Task: estimate the PBEsol result for tetragonal TaTiC₂ (P-4m2, No. 115).
Answer: in-plane ρλ product 12.72 10⁻¹⁶ Ω m² and ρλ along the c-axis 12.78 10⁻¹⁶ Ω m²

In the lab, CsF (Fm-3m) at ambient pressure shows a band gap of 9.9 eV.
Task: estimate the HSE06@PBE result for rock-salt CsF (Fm-3m) (at 6 GPa).
Answer: calculated band-gap energy 7.37 eV

Task: estimate the PBE result for WC-type MoP.
Answer: N(E) within ~0.2 eV of E_F 0.384 states/eV per atom and Fermi velocity averaged over the Fermi surface 6.271 10⁵ m/s

Task: estimate the PBE result for rhombohedral ZrTiC (R3m, No. 160).
Answer: N(E) within ~0.2 eV of E_F 0.563 states/eV per atom and Fermi velocity averaged over the Fermi surface 3.166 10⁵ m/s